Computed values

| Crystal | Space group | Case | Theory | Calculated energy band gap [eV] | experimental value |
|---|---|---|---|---|---|
| ScTaO4 | P-1 | - | revTPSS | 3.6 | - |
| K2CsCl3 | C2/m | - | LDA | 4.8 | - |
| Sn2AuLi(10-10) surface | P-3m1 | 15.0 Å film | r²SCAN | 0.0 | - |
| GeSe2(010) surface | Fdd2 | 21.6 Å film | LDA | 1.3 | bulk GeSe2 (amorphous): optical gap 2.25 eV |
| AlGaAs2 | Pmn21 | - | HSE06 | 1.7 | - |
| rock-salt PbSe(001) surface | Fm-3m | 12.2 Å film | SCAN | 1.1 | bulk PbSe (Fm-3m): band gap 0.27 eV (powder, diffuse reflectance) |
| GeO2 | P6322 | - | r²SCAN+rVV10 | 3.5 | GeO2 (amorphous): optical gap 5.63 eV |
| GeBiSbTe4 | C2/m | sheet, 2 layers | HSE06 | 0.8 | bulk GeBiSbTe4 (trigonal, R-3m): band gap 0.2 eV |
| Al3GaPAs3(11-20) surface | R3m | 10.0 Å film | r²SCAN | 1.2 | - |
| Cd2SSe(100) surface | Pmn21 | 6.3 Å film | HSE06@PBE | 2.8 | - |
| Ta2O5(010) surface | Cmmm | 13.1 Å film | PBE0@PBE | 3.4 | Ta2O5 (phase not stated): band gap 4.0 eV (n-type) |
| Mo2S3Te | Cm | sheet, 2 layers | r²SCAN+D3(BJ) | 0.5 | - |